Simulation summary

Task: estimate the r²SCAN result for CaZr2Ag2 in I4/mmm.
Answer: volume 24.0 Å3/atom

Task: estimate the HISS+SOC result for tetragonal TiAlC2 in P4/mmm.
Answer: volume 9.8 Å3/atom

Task: estimate the PBEsol+SOC result for tetragonal SrMgS2 in P4/mmm.
Answer: lowest q = 0 optical phonon frequency ν_opt (minus sign if imaginary) -80.00 1/cm

Task: estimate the HSE06 result for cubic nickel germanide (NiGe) in P2_13.
Answer: volume 12.7 Å3/atom
In experiments on NiGe (Pnma), the volume is 13.40 Å³/atom (diffraction).

Task: estimate the MACE-MPA-0 (machine-learned potential) result for tetragonal Li2AgAsS4 in I-42m.
Answer: volume 21.6 Å3/atom

Task: estimate the GGA-PBEsol result for tetragonal LaZnGa3 in I-4m2.
Answer: elastic modulus C33 130.3 GPa, elastic modulus C44 18.05 GPa, orientationally averaged unscreened plasma frequency 3.680 eV, bare in-plane plasma frequency ωp,ab 3.985 eV, ρ × λ (directional average) 24.36 10⁻¹⁶ Ω m² and in-plane ρ0 × λ (⊥ c) 21.70 10⁻¹⁶ Ω m²

Q: What does GGA-PBEsol give for rhombohedral aluminium carbide in R-3m ((10-10)-plane biaxial strain: -2%)?
A: The lowest q = 0 optical phonon frequency ν_opt (minus sign if imaginary) is 165.2 1/cm, the average lattice thermal conductivity at 300 K is 28.98 W/m-K, the in-plane (⊥ c) lattice thermal conductivity at 300 K is 29.79 W/m-K, the lattice thermal conductivity in the c direction at 300 K is 27.36 W/m-K and the direction-averaged lattice contribution to the thermal conductivity at 300 K with every element isotopically pure is 29.03 W/m-K.

Task: estimate the r²SCAN result for MgO in Fm-3m (+1% uniaxial strain along [111]).
Answer: strain-induced change in total energy 0.950 meV atom⁻¹ and uniaxial stress (tension positive) 3.641 GPa

Task: estimate the GGA-PBEsol result for trigonal K2AgIrCl6 in P-3m1 (uniaxial strain ε = +0.5% along [1-100]).
Answer: lowest q = 0 optical phonon frequency ν_opt (minus sign if imaginary) -29.75 1/cm

Task: estimate the GGA-PBEsol result for tetragonal K2MnI5Br in I4mm.
Answer: volume 35.5 Å3/atom

Task: estimate the mBEEF result for orthorhombic SrMgZn2H7F in Amm2 (remark: doubtful: it includes the strain energy of another functional's geometry).
Answer: E_form -0.43 eV/atom

Q: What does r2SCAN+SOC give for hexagonal Mg4IrRhGe2 in P-6m2?
A: The near-Fermi-level density of states (DOS, window half-width ≈ 0.2 eV) is 0.292 states/eV per atom.